Calculated properties

With r2SCAN, for the best-conducting or the mean polarisation, we obtain for Ru3Ta (P-6m2) (remark: above a zero of ε1 at 1.13 eV that is too damped to count) a lowest plasmon energy ħω_p (highest-conductivity or averaged polarization) of 11.13 eV. Calculations on Ga5As3S3 (Pmm2) with HSE (remark: or more) yield a maximum effective mass of holes over all directions with the HSE06 hybrid functional of 50 m_0. Calculations on AuSbSe (Pca2_1) with r2SCAN+rVV10 yield a net spin moment of 0.00 μ_B/atom. Calculations on hexagonal Laves phase Ir2Mg with r2SCAN+rVV10 yield a volume per atom of 16.0 Å³ per atom. In the lab, Ir2Mg (P63/mmc) shows a volume of 16.17 Å³/atom (diffraction). With r²SCAN, we obtain for Ag4BaGe2 (R-3m) a formation energy per atom of -0.17 eV atom⁻¹. Calculations on TiP2 (Pnma) with r²SCAN yield a calculated energy gap of 0.00 eV. Calculations on Cu3PdLa2 (Fmmm) with r²SCAN yield a volume per atom of 21.1 Å³ per atom. Calculations on Ti2Si2O7 (C2/m) (wavelength: 589) with HSE06 with independent particles, at 589 nm yield a refractive index n at 589 nm from the HSE06 band structure (below the direct band gap) of 1.82 and a Δn at 589 nm (HSE06 bands, for hν < direct Eg) of 0.088. Calculations on PbTiO3 (R-3) with HSE06+D3 yield a volume per atom of 14.7 Å³ per atom. Experiment gives PbTiO3 (P4mm) a volume of 12.68 Å³/atom (298 K, diffraction). With TASK, we obtain for SnZn3K2P4 (Cm) a calculated TASK band gap indirectness (E_dir − Eg) of 0.00 eV. With r2SCAN+U+rVV10, we obtain for alpha-anhydrous magnesium sulfate (temperature: 300) a r²SCAN+U Boltzmann transport lattice thermal conductivity κ_lat along [001] at room temperature of 8.58 W m-1 K-1. With HSE06, on the structure from r2SCAN+U, we obtain for V4SrO10 (P-1) a high-frequency dielectric constant of 4.50. Calculations on geikielite (magnesium titanium trioxide) (R-3) with r2SCAN+U with the gap of HSE06, with independent particles yield an Im(ñ) of the film at 365 nm of 0.00 and a film n at 365 nm of 2.20. With r2SCAN+rVV10, we obtain for GaGeBi (I4mm) a formation energy per atom of 0.28 eV atom⁻¹. Calculations on Sc5AsSe5 (C2/m) with r2SCAN, from the optical spectrum yield an intraband plasma frequency of 3.46 eV. Calculations on trivanadium heptaoxide (V3O7) (I4/mmm) with r²SCAN (remark: the magnetic order is undecided) yield a net spin moment of 0.10 μ_B/atom. Calculations on a GaNbNi2(10-13) slab (P6_3/mmc) with r²SCAN yield an E_surf of 2.37 J m⁻². Calculations on AlYGeO5 (Pbam) (temperature: 300) with HSE yield a c-axis κl at room temperature obtained by solving the BTE at the HSE06 level of 11.33 W m-1 K-1. Calculations on RhLaSe3 (Pnma) with r2SCAN+rVV10 yield a net spin moment of 0.00 μ_B/atom. With r2SCAN+rVV10, we obtain for strontium zincate (SrZnO2) (Pnma) a net spin moment of 0.00 μ_B/atom. With r2SCAN+U, we obtain for the (001) surface of LiWP2O7 (C2) an ionization potential of 5.49 eV. Calculations on Zn2SeS (P-4m2) with r2SCAN+rVV10, averaged at 300 K yield a mean hole effective mass mh* of 0.65 m_0. With r²SCAN, we obtain for silicon(IV) oxide (SiO2) (P6_222) a formation energy per atom of -3.00 eV atom⁻¹. When SiO2 (α-quartz) is measured, the formation enthalpy is -910.7 kJ/mol (298 K, assessed for consistency with phase equilibria). Calculations on Sc4ZnN3 (P6_3/mmc) with r²SCAN yield a mass per unit volume of 4.39 g/cm^3, a signed distance to the hull of all other phases (positive above) of 68 meV per atom, an E_coh of 5.66 eV atom⁻¹ and a DOS at the Fermi level of 0.38 per eV per atom. Calculations on LaYV2O8 (I-4m2) (temperature: 300) with Boltzmann equation in PET-MAD, on a structure that the potential relaxed and DFT didn't yield a relative coherence contribution to the lattice thermal conductivity at room temperature (BTE, machine-learned potential) of 8.13 %, a Γ_4ph/Γ_total of heat-carrying modes (300 K, BTE, ML potential) of 13.1 %, a thermal-conductivity-weighted median phonon mean free path at room temperature from the BTE with a machine-learning interatomic potential of 22.9 nm, a κL along a at room temperature (MLIP, BTE) of 4.16 W m-1 K-1, a κph,b (300 K, MLIP + BTE) of 4.16 W m-1 K-1 and a c-axis lattice thermal conductivity at room temperature from the Boltzmann transport equation with a machine-learned potential of 6.30 W m-1 K-1. Calculations on HgSbP (P3m1) with r²SCAN yield an energy width of the hyperbolic regime of 0.00 eV, a CIELAB chroma C*ab of 7, a lightness L* of 81, an a* of -2, a b* value of -7 and a smallest principal value of ħω_p of 4.89 eV. Calculations on Sn5Se7 (C2/m) with r2SCAN+rVV10 yield a Λ at κ_cum/κL = 0.5 (r2SCAN phonon BTE, 300 K) of 6.5 nm and a r2SCAN BTE 4ph share of heat-carrying phonon scattering at room temperature of 10.3 %. With r2SCAN+rVV10, we obtain for Rh2CsAs2 (I4/mmm) a bulk modulus B of 57 GPa. Calculations on Sc4Se3S (Cmmm) with linear response in PBEsol yield a λep of 0.46. Calculations on PdLi2Ge (F-43m) (wavelength: 633, thickness: 10) with PBEsol, for the best-conducting or the mean polarisation yield a lowest plasmon energy ħω_p (highest-conductivity or averaged polarization) of 2.77 eV. With r²SCAN, we obtain for a palmierite-type Nb2Ba3O8(11-23) slab (R-3m) an E_surf of 0.66 J m⁻². With r²SCAN, we obtain for the (0001) surface of CrP2Se6 (R3) an E_surf of 0.03 J m⁻².